We ran GGA-PBEsol on the (101) surface of Co2B (I4/mcm) (6.4 Å film) and found that its net magnetic moment is 0.73 μB/atom. We ran HSEsol on a (001)-oriented rock-salt lead monotelluride surface (Fm-3m) (16.1 Å slab) and found that its ionization energy is 4.90 eV. Experimentally, PbTe (Fm-3m) has an ionisation energy of 5 eV (photoemission threshold). We ran MACE-MPA-0 (machine-learned potential) on a neutral Co vacancy (Vac_{Co}) in CoVSi (F-43m) (supercell size: 24 atoms, reference: pure elements) and found that its formation energy is 1.93 eV. We ran HSE06@PBE on a sheet of Mo3Se5S (remark: doubtful) and found that its electron affinity is 3.63 eV. When VTiO4 (I-4m2) is calculated with GGA-PBE, the density of states within about 0.4 eV of the Fermi level is 0.432 states/eV per atom, the spin polarisation near the Fermi level is 92.91 % and the largest spin moment on one atom is 1.112 μB. When VTi2HfO8 (P2/m) is calculated with GGA-PBEsol, the formation energy is -3.04 eV/atom. We ran SCAN on Si substituting for Ge in MnP-type PdGe (Pnma) (25% Si) and found that its density of states within about 0.4 eV of the Fermi level is 0.268 states/eV per atom. When Ru2BiTiO6 (R3) is calculated with GGA-PBE, the largest spin moment on one atom is 0.390 μB. When a (11-20)-oriented AlGaO3 surface (R-3) (9.8 Å slab) is calculated with DFT-LDA, the calculated band gap is 2.28 eV. When AlGaO3 (alloy, R-3c) is measured, the band gap is 6.45 eV (film, XPS energy-loss onset). When the (0001) surface of rhombohedral Sb (R-3m) (18.4 Å film) is calculated with WC, the density of states within about 0.2 eV of the Fermi level is 0.108 states/eV per atom. When ordered Sn0.25Ge0.75Te0.125S0.125Se0.75 (Cm) is calculated with rVV10, the density is 5.164 g/cm³, the mean distance to the nearest neighbour is 2.628 Å, the lattice constant a is 9.119 Å, the lattice constant b is 8.071 Å, the lattice constant c is 12.26 Å and the β of the conventional cell is 111.4 °. We ran r2SCAN meta-GGA on a Sb-for-Ge substitution (SbGe) in sodium metagermanate (Cm) (sublattice concentration 1/6) and found that its net spin moment of the cell is 1 μB and its largest spin moment on one atom is 0.193 μB.